With r2SCAN, we obtain for In4Mg2ScSr (R-3m, No. 166) a bare Drude plasma energy of 3.53 eV, a minimum principal-axis bare plasma energy ħω_p,min of 3.04 eV, a ħω of the lowest plasmon of 11.13 eV, a localized surface plasmon resonance quality factor −ε1/ε2 at 633 nm of 0.02, a solar absorptance αs (opaque) of 39 % and a VLT (10 nm film) of 18 %.
Calculations on BaMoN4Sr2 (Pmn2_1, No. 31) with r2SCAN yield an electric field gradient Vzz at Ba of -5.76 ×10²¹ V/m², a ηQ(Ba) of 0.86, a magnitude of the Ba quadrupole coupling constant of 32.9 MHz, a highest zero-field quadrupole resonance frequency of the Ba nuclei of 18.3 MHz, an electric field gradient Vzz at Sr of 4.05 ×10²¹ V/m² and a ηQ(Sr) of 0.25.
Calculations on Ir2La3Mg3Pd (P-62m, No. 189) with r2SCAN yield a calculated band gap of 0.0 eV.
With r2SCAN+rVV10, we obtain for O13Re2S2 (Pbcm, No. 57) an atomic volume of 13 Å^3/atom. Measurements on O13Re2S2 (Pbcm) find a volume of 12.70 Å³/atom (153 K, diffraction).